L12 Pd3Fe, (111) face, 11.0 Å thick by GGA-PBEsol -> surface energy σ 1.79 J m⁻²
AuAg6 (R-3) by PET-OMat-S (machine-learned potential) -> G_VRH 21.57 GPa, Hill-averaged Young's modulus 60.07 GPa, c11 130.3 GPa, c12 78.59 GPa, c13 71.14 GPa, c33 137.8 GPa
rutile iridium dioxide, (100) face, 4.5 Å thick by GGA-PBEsol -> electronic DOS in a window of about ±0.2 eV centered on the Fermi energy 0.934 states/eV per atom
titanium tribromide (R-3, No. 148), two-dimensional (2D) nanosheet, thickness 1 layer by LDA -> net spin moment 0.25 μ_B/atom
rock-salt NaBr (Fm-3m), (110) surface, 4.3 Å film by SCAN -> E_vac − E_VBM 6.58 eV
ordered InP0.5Sb0.5 (P3m1, No. 156), neutral P antisite on the Sb site, 36 atoms per supercell, pure elements as reference by LDA (remark: doubtful: it includes the strain energy of another functional's geometry) -> defect formation enthalpy ΔH_f -0.22 eV
CoNiSi2 (Pmn2_1, No. 31), (010) face, 10.3 Å thick by GGA-PBEsol -> electronic DOS in a window of about ±0.2 eV centered on the Fermi energy 0.686 states/eV per atom
hexagonal zinc sulphide by GGA-PBE -> atomic volume 20.2 Å3/atom [measured: volume = 19.81 Å³/atom (diffraction)]
magnesium metasilicate (C2/m, No. 12), (100) face, 10.4 Å thick by HSE06@PBE -> E_vac − E_VBM 7.93 eV
MgZnGe2O6 (Cm) by rigid-ion Morse (force field) -> elastic Debye temperature θ_D 498.7 K
thallium bismuth selenide (R-3m, No. 166), neutral Bi antisite on the Tl site, +1.2% biaxial strain in the (0001) plane of the ordered structure, 28-atom supercell by GGA-PBE (remark: doubtful) -> net spin magnetic moment per cell 0.249 μB, maximum local spin moment 0.048 μB
ordered Hg0.5Zn0.5Te (P3m1, No. 156), (11-20) face, 6.7 Å thick by PBE+D3 -> calculated direct band gap 1.613 eV
BiSbTeSe2, two-dimensional (2D) nanosheet by r²SCAN (remark: doubtful) -> E_vac − E_VBM 5.53 eV
Li3Bi (P63/mmc), (10-11) surface, 11.2 Å film by GGA-PBE -> CBM depth below vacuum 2.64 eV
SnPb2S3 (I4/mmm, No. 139) by SevenNet-l3i5 (machine-learned potential) -> atomic volume 26.4 Å3/atom
TiIrO4 (Cmmm), (100) surface, 6.4 Å film by vdW-DF-cx -> vacuum work function 5.74 eV